Q: What does DFT (PBEsol) give for CuSnP2 (I-42d, no. 122)?
A: The crystallographic density Dx is 4.893 g/cm³, the average nearest-neighbour interatomic distance is 2.315 Å, the cell length a is 5.470 Å, the c is 11.08 Å and the average nearest-neighbor distance at the 4-coordinate Cu site is 2.242 Å.

Q: What does DFT (PBE) give for cubic boron monoarsenide (biaxially strained by +0.5% in the (001) plane)?
A: The crystallographic density Dx is 5.058 g/cm³, the average nearest-neighbour interatomic distance is 2.091 Å, the shortest B–neighbor distance in the first coordination shell is 2.091 Å, the maximum distance from B to its first-shell neighbors is 2.091 Å and the strain perpendicular to the (001) plane is -0.243 %.
As measured, unstrained BAs (F-43m) has a density of 5.22 g/cm³.

Task: estimate the DFT (PBEsol) result for Li2HgGa2As (P3m1, no. 156).
Answer: crystallographic density Dx 6.328 g/cm³, average nearest-neighbour interatomic distance 2.653 Å, cell length a 4.277 Å, c 7.103 Å and average nearest-neighbor distance at the 10-coordinate Hg site 2.814 Å

Q: What does DFT (PBEsol) give for GaAlO3 (R3c, no. 161)?
A: The crystallographic density Dx is 5.273 g/cm³ and the average nearest-neighbour interatomic distance is 1.885 Å.

Task: estimate the DFT (PBE) result for V2HfMoSe8 (Cmmm, no. 65).
Answer: crystallographic density Dx 6.153 g/cm³, average nearest-neighbour interatomic distance 2.494 Å, cell length a 8.705 Å, cell parameter along the b axis 8.810 Å, c 7.094 Å and average nearest-neighbor distance at the 3-coordinate Se site 2.544 Å

Task: estimate the DFT (PBE) result for Zr2HfSe6 (P-3m1).
Answer: crystallographic density Dx 6.476 g/cm³, average nearest-neighbour interatomic distance 2.840 Å, cell length a 4.654 Å, c 11.41 Å and average nearest-neighbor distance at the 4-coordinate Se site 2.851 Å

Q: What does PBE+D3(BJ) give for P2Te3 (Pnma, no. 62)?
A: The crystallographic density Dx is 5.741 g/cm³, the average nearest-neighbour interatomic distance is 2.565 Å, the cell length a is 10.32 Å, the cell parameter along the b axis is 3.845 Å, the c is 12.97 Å and the d_avg (Te site to first-shell neighbours) is 2.688 Å.

Task: estimate the DFT (PBEsol) result for HfVO4 (P-4m2, no. 115).
Answer: crystallographic density Dx 8.092 g/cm³, cell length a 3.456 Å, c 5.040 Å and average nearest-neighbor distance at the 4-coordinate V site 1.958 Å

Task: estimate the DFT (PBEsol) result for PdBi (P63/mmc).
Answer: crystallographic density Dx 11.86 g/cm³, average nearest-neighbour interatomic distance 2.820 Å, cell length a 4.262 Å, c 5.615 Å and average nearest-neighbor distance at the 8-coordinate Pd site 2.827 Å
Measurements on it find a density of 11.88 g/cm³ (sobolevskite, X-ray density) and a = 4.23, c = 5.69 Å (diffraction).

Q: What does DFT (PBE) give for ordered Na0.75Li0.25FeS2 (P1, no. 1)?
A: The crystallographic density Dx is 2.588 g/cm³, the average nearest-neighbour interatomic distance is 2.330 Å, the cell length a is 6.400 Å, the cell parameter along the b axis is 6.641 Å, the c is 8.390 Å and the d_avg (S site to first-shell neighbours) is 2.294 Å.

Q: What does DFT (PBEsol) give for Sr2ZrSnO6 (Amm2)?
A: The crystallographic density Dx is 5.806 g/cm³, the average nearest-neighbour interatomic distance is 2.205 Å, the cell length a is 4.117 Å, the cell parameter along the b axis is 8.176 Å, the c is 8.176 Å and the average nearest-neighbor distance at the 4-coordinate Sr site is 2.881 Å.

Task: estimate the DFT (PBE) result for TaCo2Al (P4/mmm, no. 123).
Answer: crystallographic density Dx 10.49 g/cm³, average nearest-neighbour interatomic distance 2.527 Å, cell length a 2.808 Å, c 6.541 Å and average nearest-neighbor distance at the 12-coordinate Ta site 2.716 Å

Task: estimate the DFT (PBEsol) result for Sr2HfSnO6 (P4/mbm).
Answer: crystallographic density Dx 7.070 g/cm³, average nearest-neighbour interatomic distance 2.163 Å, cell length a 5.704 Å and c 8.207 Å

Task: estimate the DFT (PBE) result for Cd4Be3SeTe6 (R3m).
Answer: crystallographic density Dx 5.334 g/cm³, average nearest-neighbour interatomic distance 2.585 Å, cell length a 4.332 Å, c 75.92 Å and average nearest-neighbor distance at the 4-coordinate Be site 2.561 Å

Task: estimate the DFT (PBE) result for RuCo2Ni (Pmm2).
Answer: crystallographic density Dx 9.868 g/cm³, average nearest-neighbour interatomic distance 2.526 Å, cell length a 2.544 Å, cell parameter along the b axis 4.115 Å, c 4.463 Å and average nearest-neighbor distance at the 12-coordinate Ru site 2.551 Å

Task: estimate the DFT (PBE) result for PtAl2 (I4/mcm).
Answer: crystallographic density Dx 8.382 g/cm³, average nearest-neighbour interatomic distance 2.646 Å, cell length a 6.077 Å, c 5.343 Å and average nearest-neighbor distance at the 15-coordinate Al site 3.043 Å
Measurements on PtAl2 (Fm-3m) find a density of 7.963 g/cm³ (X-ray).

Task: estimate the DFT (LDA) result for tausonite (strontium titanium trioxide) (biaxially strained by +2% in the (001) plane).
Answer: crystallographic density Dx 5.141 g/cm³, average nearest-neighbour interatomic distance 2.100 Å, shortest O–neighbor distance in the first coordination shell 1.910 Å, maximum distance from O to its first-shell neighbors 1.969 Å and strain perpendicular to the (001) plane -1.080 %
In the lab, unstrained SrTiO3 (Pm-3m) shows a density of 5.1 g/cm³.

Task: estimate the PBE+D3(BJ) result for AlBAs2 (P-3m1, no. 164).
Answer: crystallographic density Dx 4.465 g/cm³, average nearest-neighbour interatomic distance 2.173 Å, cell length a 3.408 Å and average nearest-neighbor distance at the 3-coordinate As site 2.261 Å

Task: estimate the DFT (r2SCAN) result for Cd5MgS6 (Cm).
Answer: crystallographic density Dx 4.321 g/cm³, average nearest-neighbour interatomic distance 2.504 Å, cell length a 7.156 Å, cell parameter along the b axis 12.40 Å, c 7.156 Å and conventional unit-cell parameter β 109.5 deg

Task: estimate the DFT (PBEsol) result for LaAg (Pm-3m, no. 221).
Answer: crystallographic density Dx 7.739 g/cm³, average nearest-neighbour interatomic distance 3.252 Å, cell length a 3.755 Å and average nearest-neighbor distance at the 8-coordinate Ag site 3.252 Å
In experiments on LaAg (Pm-3m), a = 3.815 Å (295 K).

Task: estimate the DFT (PBE) result for half-Heusler MgPtSb (F-43m, no. 216).
Answer: crystallographic density Dx 8.847 g/cm³, average nearest-neighbour interatomic distance 2.750 Å, cell length a 6.351 Å and average nearest-neighbor distance at the 4-coordinate Mg site 2.750 Å
When it is measured, a = 6.263 Å (filled zincblende type).

Task: estimate the DFT (PBEsol) result for CoMnNi (P3m1, no. 156) (remark: doubtful).
Answer: crystallographic density Dx 9.412 g/cm³, average nearest-neighbour interatomic distance 2.384 Å, cell length a 2.425 Å, c 5.976 Å and average nearest-neighbor distance at the 12-coordinate Mn site 2.419 Å

Q: What does DFT (PBE) give for indium metal (Im-3m, no. 229)?
A: The crystallographic density Dx is 6.940 g/cm³, the average nearest-neighbour interatomic distance is 3.292 Å, the cell length a is 3.802 Å and the average nearest-neighbor distance at the 8-coordinate In site is 3.292 Å.
When In (distorted cubic close-packed, I4/mmm) is measured, the density is 7.29 g/cm³ (298 K).

Task: estimate the PBE+D3(BJ) result for TlLiOS (P4/nmm, no. 129).
Answer: crystallographic density Dx 6.804 g/cm³, average nearest-neighbour interatomic distance 2.333 Å, cell length a 3.935 Å, c 8.175 Å and average nearest-neighbor distance at the 4-coordinate Tl site 2.269 Å

Task: estimate the DFT (r2SCAN) result for TaNb2SbO10 (Pm).
Answer: crystallographic density Dx 5.562 g/cm³, cell length a 3.874 Å, cell parameter along the b axis 3.844 Å, c 13.00 Å, conventional unit-cell parameter β 90.09 deg and average nearest-neighbor distance at the 5-coordinate Sb site 1.955 Å

Q: What does DFT (PBE) give for rock-salt zinc monoxide (biaxially strained by -2% in the (110) plane)?
A: The crystallographic density Dx is 6.761 g/cm³, the average nearest-neighbour interatomic distance is 2.126 Å, the shortest Zn–neighbor distance in the first coordination shell is 2.126 Å, the maximum distance from Zn to its first-shell neighbors is 2.169 Å and the strain perpendicular to the (110) plane is 1.951 %.
As measured, unstrained ZnO (rock salt, Fm-3m) has a density of 6.91 g/cm³.

Q: What does DFT (PBEsol) give for ordered Cd0.2Mg0.8S (R3m, no. 160)?
A: The crystallographic density Dx is 2.673 g/cm³, the average nearest-neighbour interatomic distance is 2.453 Å, the cell length a is 4.036 Å, the c is 48.89 Å and the average nearest-neighbor distance at the 4-coordinate Mg site is 2.451 Å.

Task: estimate the DFT (PBEsol) result for LiGaS2 (R-3m).
Answer: crystallographic density Dx 3.626 g/cm³, average nearest-neighbour interatomic distance 2.492 Å, cell length a 3.516 Å, c 18.07 Å and average nearest-neighbor distance at the 6-coordinate Ga site 2.454 Å
When LiGaS2 (Pna21) is measured, the density is 2.94 g/cm³ (calculated X-ray density).

Q: What does DFT (r2SCAN) give for NbCo2Ru (P4/mmm, no. 123)?
A: The crystallographic density Dx is 10.21 g/cm³, the average nearest-neighbour interatomic distance is 2.618 Å, the cell length a is 3.702 Å, the c is 3.701 Å and the average nearest-neighbor distance at the 12-coordinate Ru site is 2.618 Å.

Q: What does DFT (PBEsol) give for zirconium monophosphide (Fm-3m, no. 225)?
A: The crystallographic density Dx is 5.663 g/cm³, the average nearest-neighbour interatomic distance is 2.617 Å, the cell length a is 5.233 Å and the average nearest-neighbor distance at the 6-coordinate P site is 2.617 Å.
Experiment gives it a density of 5.43 g/cm³ (α, X-ray) and a = 5.27 Å (NaCl type).

Q: What does DFT (PBE) give for ordered Cd0.75Zn0.25 (Pm-3m, no. 221)?
A: The crystallographic density Dx is 7.948 g/cm³, the average nearest-neighbour interatomic distance is 3.098 Å, the cell length a is 4.382 Å and the average nearest-neighbor distance at the 12-coordinate Cd site is 3.098 Å.

Task: estimate the DFT (LDA) result for AlInSb2 (R3m).
Answer: crystallographic density Dx 5.220 g/cm³ and average nearest-neighbour interatomic distance 2.673 Å